Calculated properties

- HfSiC2 (11-20) (space group R3m, No. 160), 8.2 Å thick film: LDA calculated smallest valence-to-conduction band gap at the same k-point 0.785 eV
- Sb2STe2 (space group R3m, No. 160): PBE harmonic average of the effective mass of holes over crystal directions 0.188 m_e
- WMoS2Se2 (space group P3m1, No. 156), N-for-Se substitution (NSe) (next to 3 Mo), 1 in every 8 substituted: PBE+D3(BJ) energy of substitution 1.25 eV
- CsRbPdCl6 (space group F-43m), neutral Cl vacancy, 36-atom cell: B3LYP (remark: doubtful) net spin magnetization integrated over the cell 1 μ_B
- W6Ti (110) (space group C2/m, No. 12), 8.6 Å thick film: r2SCAN density of states within about 0.2 eV of the Fermi energy 0.741 states/eV per atom
- ThP2 (space group Pnma): PBEsol cell length a 7.098 Å, unit-cell parameter b 3.807 Å, lattice parameter c 9.352 Å, crystal density 7.727 g/cm^3, average nearest-neighbour interatomic distance 2.731 Å, average distance from Th to its 9 nearest neighbors 2.959 Å
- GaInBP3 (space group P3m1, No. 156), neutral vacant Ga site (VGa), supercell size: 24 atoms: PBEsol average nearest-neighbor outward relaxation at the defect site -0.241 Å, max. displacement of host atoms 0.365 Å
- In4NAs2Sb (space group Pmm2, No. 25), C-for-As substitution (CAs) (site 1 of 2), C doping level: 25%: r2SCAN cell length a 4.069 Å, unit-cell parameter b 4.033 Å, lattice parameter c 11.89 Å, average distance from the dopant site to its 4 nearest neighbors 2.202 Å, volume change per atom -6.626 %
- WTaTeS3, 2D form: LDA (remark: doubtful: it includes the strain energy of another functional's geometry) alloy formation energy referenced to the corresponding TaWS4 and TaWTe4 sheets -0.468 meV per atom
- CoFe2Mn2 (100) (space group C2/m, No. 12), 11.5 Å thick film: WC net spin moment 2.07 μ_B/atom
- SnSi2Ge3 (010) (space group Imm2, No. 44), 6.1-Å-thick slab passivated with hydrogen: LAK ionization energy 4.38 eV
- WMo3Te8 (space group Pmm2), neutral Mo vacancy (site 1 of 3), 24-atom cell: rev-vdW-DF2 average nearest-neighbor outward relaxation at the defect site -0.071 Å, max. displacement of host atoms 0.086 Å
- GeSi5 (space group P3m1): r2SCAN (remark: doubtful: it includes the strain energy of another functional's geometry) formation energy 0.01 eV per atom
- omega-Hf (0001), 16.2 Å thick film: MACE-MPA-0 (machine-learned potential) surface energy σ 1.87 J m-2
- TiCrC2 (space group R-3m): SevenNet-l3i5 (machine-learned potential) single-crystal elastic constant C44 147.2 GPa, Hill-averaged Poisson ratio 0.287, speed of sound (longitudinal, polycrystalline) 8.658 km s⁻¹, polycrystalline transverse sound velocity 4.729 km s⁻¹, Debye temperature (elastic) 748.2 K
- Sn3N4 (space group P31c, No. 159), C-for-N substitution (CN) (site 4 of 4), 1 in every 16 substituted: SevenNet-0 (machine-learned potential) energy of substitution 2.49 eV
- PbMgO3 (11-20) (space group R3c, No. 161), 8.1 Å thick film: PBEsol calculated band-gap energy 0.88 eV
- La2PbS4 (space group I-42d), Sb substituting for Pb, 1 in 4: HSE06@PBE calculated largest spacing between adjacent energy levels near the Fermi level 1.590 eV, calculated energy of the lowest unoccupied state relative to the highest occupied state 0.970 eV, net spin magnetization integrated over the cell 1 μ_B, maximum local spin moment 0.247 μ_B
- Ge7C (space group P-43m, No. 215), Si-for-C substitution (SiC), 1 in every 4 substituted: PBE density of states within about 0.4 eV of the Fermi energy 0.082 states/eV per atom
- SnGe7 (space group Amm2), neutral Ge vacancy (site 2 of 5), 32-atom cell, Sn-rich: PBE defect formation enthalpy ΔH_f 1.62 eV
- BiSbTe3 (space group R3m), sheet, 3 layers: PBE+D3 conduction band minimum below the vacuum level 4.41 eV
- SnSSe (space group C2/m, No. 12): PBE+D3(BJ) average volume per atom 24.0 Å^3/atom
- BiSbSeTe2 (space group R3m, No. 160): RPBE+D3 (remark: without LO-TO splitting) highest optical phonon frequency at Γ 163 cm^-1
- 2H-CdI2 (space group P-3m1, No. 164): PBE+D3(BJ) average volume per atom 35.4 Å^3/atom [experimental value: CdI2 (P3m1): volume 35.48 Å³/atom (diffraction)]